Crystal & Symmetry & System & Functional & Remark & Result & experimental value \\
\hline
Lu-Ni-Ga compound LuNiGa5 & #123 & +3% biaxial strain parallel to (001) & PET-MAD-S 1.6 (machine-learned potential) & - & E_strain 12.89 meV per atom; average in-plane stress (tensile positive) 3.970 GPa & - \\
plutonium monosilicide & #216 & - & r²SCAN & not the ground state & theoretical E_gap 0.00 eV & - \\
V6NiSn & Pm-3 & - & SevenNet-l3i5 (machine-learned potential) & - & K0 154 GPa & - \\
PuAl3 & R-3m & +1.2% uniaxial strain along [11-20] & PBEsol & not the ground state & average volume per atom 18.8 Å3/atom & - \\
CsAgCdS2 & I-4m2 & - & r²SCAN & - & harmonic mean of the directional hole effective masses 0.769 m_e; median photon energy of the optical transitions 6.266 eV & - \\
Cr-Fe-Co compound Cr3FeCo4 & #139 & - & r²SCAN & doubtful: it includes the strain energy of another functional's geometry & E_f 0.20 eV atom⁻¹ & - \\
FeCu3C6N6 & #162 & -0.5% biaxial strain parallel to (11-20) & PBEsol & - & length of lattice vector a 6.556 Å; unit-cell edge length c 6.902 Å; density ρ 2.576 g cm⁻³; ⟨dNN⟩ 1.330 Å; minimum first-shell coordination distance d_min of Fe 1.857 Å; distance from iron to the furthest atom in its first coordination sphere 1.858 Å & - \\
D022 NbPd3 & #139 & - & MACE-MPA-0 (machine-learned potential) & - & average volume per atom 15.7 Å3/atom & volume = 15.01 Å³/atom (diffraction) \\
GdOH & #166 & - & GAM & - & elastic constant C33 141.0 GPa; elastic constant C44 52.07 GPa; largest on-site spin moment 6.743 μ_B; polycrystalline Poisson's ratio ν (Hill average) 0.266; aggregate compressional wave velocity VP 4.845 km s⁻¹; shear sound speed (polycrystalline) 2.737 km s⁻¹ & - \\
MoPd4 & I4/mmm & - & PBEsol & - & near-Fermi-level density of states (DOS, window half-width ≈ 0.2 eV) 1.045 states/eV per atom & - \\
HfMnC (hafnium manganese carbide) & #189 & -0.8% biaxial strain parallel to (0001) & r²SCAN & - & near-Fermi-level density of states (DOS, window half-width ≈ 0.2 eV) 0.473 states/eV per atom; E_strain 2.892 meV per atom; average in-plane stress (tensile positive) -5.042 GPa & - \\
Ba2SrFe3O9 (barium strontium iron oxide) & #164 & +1.5% shear, axes [11-20] and [1-100] & r2SCAN+rVV10 & - & magnetic moment 0.80 μB/atom & - \\
Sr2CaMgCu4Sb4 & #12 & - & PBEsol & - & near-Fermi-level density of states (DOS, window half-width ≈ 0.4 eV) 0.115 states/eV per atom & - \\
SrCu3InSe4 (strontium copper indium selenide) & #40 & in the unit cell of SrCu3InS4 & r²SCAN & - & CBM effective mass 0.19 m_e & - \\
VZrPt2S8 (vanadium zirconium platinum sulfide) & #156 & - & r2SCAN+rVV10 & - & near-Fermi-level density of states (DOS, window half-width ≈ 0.4 eV) 0.272 states/eV per atom; spin polarization ratio near the Fermi energy 67.48 %; largest on-site spin moment 1.389 μ_B & - \\
alpha-cristobalite germanium dioxide & - & - & evGW@r2SCAN & - & theoretical E_gap 7.67 eV & GeO2 (rutile, P42/mnm): band gap = 4.68 eV (10 K, optical absorption) \\
Mg-Pt-Ga compound MgPtGa & #107 & - & HSE06 & - & near-Fermi-level density of states (DOS, window half-width ≈ 0.2 eV) 0.223 states/eV per atom; avg. Fermi velocity vF 10.34 10⁵ m/s & - \\
BaCaZnP2 (barium calcium zinc phosphide) & #36 & - & AM05 & - & CBM effective mass 0.32 m_e & - \\
gallium vanadate & #1 & - & HSE06 & - & theoretical E_gap 3.80 eV & - \\
Si3TeO8 & #5 & - & PBEsol & - & mean first-shell distance at the Si site 1.625 Å & - \\
La2Ni2O7 (lanthanum nickel oxide) & #227 & - & BEEF-vdW & - & E_f -1.91 eV atom⁻¹ & - \\
Ru2Si & P63/mmc & - & r²SCAN & - & E_f -0.14 eV atom⁻¹ & - \\
Ga5Al3Se7S & P3m1 & - & PET-OMat-S+D3(BJ) (machine-learned potential) & without LO-TO splitting & ω_max(Γ) 411 1/cm & - \\
L12 LuPd3 & - & - & r²SCAN & - & near-Fermi-level density of states (DOS, window half-width ≈ 0.2 eV) 0.542 states/eV per atom; avg. Fermi velocity vF 4.412 10⁵ m/s; isotropic shear modulus μ (Hill approximation) 61.66 GPa; Hill-averaged Young's modulus 162.6 GPa; elastic constant C11 203.0 GPa; elastic constant C12 122.5 GPa & - \\